PBEsol predicts that InB3P2As2 (#8) has an atomic volume of 15 Å³ per atom.

HSE06 gives antiperovskite Sr3SnO (Pm-3m) (-1.6% uniaxial strain along [001]) an atomic volume of 27 Å³ per atom.

LDA gives CaAuAs (P63mc) an atomic volume of 21 Å³ per atom.

PBEsol gives BaCaMg (#107) (+1% equibiaxial strain in (110)) an atomic volume of 40 Å³ per atom.

PBEsol gives Ni2AuPb (Fm-3m) an atomic volume of 15 Å³ per atom.

SOGGA predicts that SrZnCdGeSi (C2) has an atomic volume of 21 Å³ per atom.

PBEsol gives ZnAl4Si (#141) an atomic volume of 18 Å³ per atom.

MACE-MPA-0 (machine-learned potential) gives K (#229) (-1% equibiaxial strain in (001)) an atomic volume of 74 Å³ per atom. Experiment gives unstrained K (Im-3m) a volume of 75.62 Å³/atom (diffraction).

r2SCAN predicts that Sc2Y (#191) has an atomic volume of 27 Å³ per atom.

r2SCAN predicts that Hf2Co (#140) has an atomic volume of 18 Å³ per atom.

HSE06 gives ordered Rb0.5Li0.5IO3 (#6) an atomic volume of 21 Å³ per atom.

AM05 gives InGa2Al3Sb6 (#156) (+1% equibiaxial strain in (11-20)) an atomic volume of 31 Å³ per atom.

r2SCAN gives Hf3TaC (#221) an atomic volume of 18 Å³ per atom.

r²SCAN+rVV10 gives NbZr2Zn3 (#123) an atomic volume of 17 Å³ per atom.

HSE06+D3(BJ) predicts that Hf3Te2 (#139) has an atomic volume of 23 Å³ per atom.

PET-OMat-S (machine-learned potential) predicts that AlGe3C3N (#6) has an atomic volume of 12 Å³ per atom.

PET-MAD-S 1.6 (machine-learned potential) predicts that TiAuAl (#216) has an atomic volume of 19 Å³ per atom.

vdW-DF-cx predicts that CaHfF6 (#225) has an atomic volume of 19 Å³ per atom.

HSE06 gives HfMo3Zr2C2N4 (#38) an atomic volume of 11 Å³ per atom.

r2SCAN predicts that Cr2Mn3Al (#123) (at 20 gigapascals) has an atomic volume of 10 Å³ per atom.

r²SCAN+SOC gives YHfRuIr (#139) an atomic volume of 18 Å³ per atom.

PET-OMat-S (machine-learned potential) gives AlB3N4 (P-4m2) (+3% uniaxial strain along [110]) an atomic volume of 7 Å³ per atom.

PET-OMAD-S (machine-learned potential) gives Zn3SnSeTe3 (#123) an atomic volume of 24 Å³ per atom.

LDA gives ordered Mg0.5Cd0.5S (#8) an atomic volume of 23 Å³ per atom.

HSE06 predicts that Au2HgSiSe4 (#121) has an atomic volume of 25 Å³ per atom.

PBEsol gives ordered YTe0.5S0.5 (#160) an atomic volume of 24 Å³ per atom.

r2SCAN predicts that NbTiMo4 (#65) has an atomic volume of 16 Å³ per atom.

CAM-B3LYP gives LiInS2 (#166) an atomic volume of 19 Å³ per atom. In the lab, LiInS2 (Pna21) shows a volume of 22.43 Å³/atom (diffraction).

revTPSS predicts that ceria (CeO2) (Fm-3m) (-0.75% uniaxial strain along [001]) has an atomic volume of 13 Å³ per atom. Experimentally, unstrained CeO2 (Fm-3m) has a volume of 13.19 Å³/atom (295 K, diffraction).

WC predicts that LiCdPO4 (#82) has an atomic volume of 13 Å³ per atom. Experimentally, LiCdPO4 (Pna21) has a volume of 11.54 Å³/atom (diffraction).

HSE12s gives CaZn2Si (R-3m) an atomic volume of 21 Å³ per atom.

PET-OMat-S+D3(BJ) (machine-learned potential) predicts that wurtzite AlAs (#186) has an atomic volume of 23 Å³ per atom. Experimentally, AlAs (F-43m) has a volume of 22.67 Å³/atom (diffraction).